With r2SCAN, we obtain for T2-MgAl2C2 [P-3m1] a ΔEf of -0.2 eV/atom.

Calculations on tetragonal LaAcO2Te [I4mm] with r2SCAN yield a net spin moment of 0.0 μ_B/atom.

Calculations on monoclinic Y2AlTaO7 [P2_1] with r2SCAN yield a volume per atom of 12 Å^3/atom.

With r2SCAN, we obtain for tetragonal KMg2In4 [P4/mmm] a crystal density of 4.38 g/cm^3, an energy relative to the most stable decomposition products of 84 meV per atom, an energy of cohesion of 2.12 eV/atom and a DOS at EF of 0.39 per eV per atom.

Calculations on phenacite-type Ge3N4 with HSE06 yield a calculated Eg of 3.7 eV.

With r2SCAN, we obtain for orthorhombic Li2PdPtH2 [Cmmm] a net spin moment of 0.0 μ_B/atom.

With r2SCAN, we obtain for monoclinic Nb5Pt3 [C2] a net spin moment of 0.0 μ_B/atom.

Calculations on monoclinic LiSrGaN2 [P2/m] with r²SCAN+rVV10 yield a crystal density of 4.98 g/cm^3, an energy relative to the most stable decomposition products of 50 meV per atom and an energy of cohesion of 4.00 eV/atom. As measured, LiSrGaN2 (monoclinic) has a density of 4.914 g/cm³ (173 K, calculated from X-ray cell).

Calculations on triclinic BaAl2TeSe6 [P1] with PBE yield a net spin moment of 0.0 μ_B/atom.

Calculations on monoclinic Cs2Y2(SeO5)(SeO4)2 [C2/c] with r2SCAN yield a volume per atom of 18 Å^3/atom.

With r²SCAN+rVV10, we obtain for tetragonal Li2MgSnTe4 [I-4] a crystal density of 4.26 g/cm^3, an energy relative to the most stable decomposition products of 14 meV per atom and an energy of cohesion of 3.07 eV/atom.

Calculations on monoclinic CsGaSbBr7 [Cm] with at 0 K, r²SCAN+rVV10 yield a maximum clamped Pockels coefficient r^S of 8.49 pm/V, a maximum clamped electro-optic figure of merit n³r of 54.1 pm/V and a maximum clamped electro-optic figure of merit n³r/ε (ε along the field) of 7.82 pm/V.

With r2SCAN, we obtain for tetragonal KCu4Se3 [P4/mmm] an electron-phonon resistivity at 300 K of 84 μΩ·cm. Experimentally, it has a resistivity of 180 μΩ cm (single crystal, 300 K, dc four-probe).

Calculations on hexagonal Mg6AuGa2 [P-62m] (wavelength: 300, thickness: 10) with PBEsol yield a lowest plasma energy Ep over electric-field directions of 4.81 eV, a second-largest principal plasma energy ħω_p as a fraction of the largest of 0.78, a 300 nm reflectivity of 80 %, a Q_LSP (−ε′/ε″) at 300 nm of 2.69, a color coordinate L* of 91 and an a* of 2.

With r2SCAN, we obtain for Sc2Cd6SnC [R3m] a volume per atom of 21 Å^3/atom.

Calculations on CdZrTeO6 [P312] with r2SCAN yield a bulk modulus B0 of 120 GPa.

With at 532 nm, r²SCAN carried to HSE06's gap by Miller's rule, we obtain for triclinic LiBrO3·H2O [P1] (wavelength: 532) a maximum phase-matched effective nonlinear coefficient at 532 nm of 3.53 pm/V, a nonlinear optical figure of merit d²/n³ for phase matching at 532 nm of 3.188 pm²/V², a powder d_eff (λ = 532 nm) of 3.70 pm/V and a max. d_SHG (all polarizations parallel, λ = 532 nm) of 7.99 pm/V.

Calculations on PbI2 [P21/c] with r²SCAN+rVV10 yield a volume per atom of 40 Å^3/atom. Experiment gives PbI2 (R-3m) a volume of 41.84 Å³/atom (diffraction).

Calculations on triclinic Ga2Se5 [P-1] with r²SCAN+D4 yield a ΔEf of -0.5 eV/atom.

Calculations on tetragonal ScZrN2 [P4/mmm] with r2SCAN yield a 300 K resistivity of 8-nm-wide square nanowires calculated with the r²SCAN functional of 19.7 μΩ·cm.

Calculations on ReO3 [P6322] with r2SCAN yield a ρel-ph (T = 300 K, lowest-resistivity direction) of 15.15 μΩ·cm.

With PBEsol, we obtain for tetragonal KRh2P2 [I4/mmm] a ΔEf of -0.8 eV/atom.

Calculations on tetragonal BaAl2Te4 [P4/nbm] with r²SCAN+rVV10 yield a crystal density of 4.75 g/cm^3, an energy relative to the most stable decomposition products of -69 meV per atom and an energy of cohesion of 3.88 eV/atom.

With PBE, we obtain for cubic NaPtIn2 [Fm-3m] (wavelength: 633, thickness: 10) a CIELAB b* of 9, a CIE 1976 a,b chroma of 11, a flat-surface solar absorptance of 31 %, a visible light transmittance of a 10 nm thick film of 22 % and a photon-energy span of the hyperbolic band of 0.00 eV.